crystal & space group & functional & remark & atomic volume [A^3/atom] & lab value \\
\hline
Rb2AgVS4 & Fddd & LDA & - & 25.4 & volume 28.16 Å³/atom (diffraction) \\
C15 ScCo2 & - & PBEsol & - & 12.8 & volume 13.63 Å³/atom (diffraction) \\
LaSbS2Br2 & P21/c & HSEsol & - & 27.9 & volume 28.48 Å³/atom (diffraction) \\
CsPbI2Br & Pnma & revPBE & - & 50.4 & CsPbI2Br (P21/m): volume 48.16 Å³/atom (295 K, diffraction) \\
rock-salt NaBr & Fm-3m & r2SCAN & - & 26.1 & volume 26.65 Å³/atom (305 K, diffraction) \\
B2 LuIr & Pm-3m & rVV10 & - & 19.4 & volume 18.46 Å³/atom (diffraction) \\
dolomite CaMg(CO3)2 & - & MS2 & - & 10.7 & volume 10.65 Å³/atom (diffraction) \\
K2Mn(SO4)2·2H2O & P-1 & revPBE+D3 & D3 may have made this false & 12.1 & volume 11.94 Å³/atom (diffraction) \\
B2 ScPt & Pm-3m & rev-vdW-DF2 & - & 17.6 & volume 17.48 Å³/atom (diffraction) \\
γ-AgI & - & r2SCAN0 & - & 35.8 & volume 34.31 Å³/atom (diffraction) \\
monoclinic Bi2 Cd1 S4 & C2/m & vdW-DF-cx & - & 24.0 & - \\
rock-salt ThC & - & r2SCAN & - & 19.3 & - \\
Y2Fe14B & P42/mnm & PBEsol & - & 12.4 & volume 13.54 Å³/atom (diffraction) \\
defect chalcopyrite ZnGa2Se4 & I-4 & optB86b-vdW & - & 24.1 & - \\
monoclinic Co1 P1 S3 & C2/m & PBE & - & 20.8 & - \\
monoclinic B1 Br3 O7 Pb7 & C2/c & r2SCAN & - & 21.9 & volume 21.17 Å³/atom (293 K, diffraction) \\
C15 SmRh2 & - & revTPSS & - & 17.7 & volume 17.86 Å³/atom (diffraction) \\
Ca2Mg5Si8O22(OH)2 & C2/m & revPBE & - & 11.9 & volume 11.04 Å³/atom (diffraction) \\
orthorhombic Ga1 Li1 O2 & Pna21 & r2SCAN+D3 & - & 10.6 & volume 10.75 Å³/atom (diffraction) \\
monoclinic Ce1 Cl1 O4 W1 & Pc & PBE & - & 16.2 & volume 15.78 Å³/atom (298 K, diffraction) \\
matlockite-type PbBrF & - & LDA & - & 20.7 & volume 22.10 Å³/atom (diffraction) \\
Li2CdGeS4 & Pmn21 & rVV10 & - & 21.6 & volume 21.10 Å³/atom (296 K, diffraction) \\
antifluorite Be2B & - & RPBE & - & 8.1 & volume 8.49 Å³/atom (diffraction) \\
rhombohedral Al3 H6 K1 O14 S2 & R-3m & HSEsol & - & 9.2 & volume 9.32 Å³/atom (diffraction) \\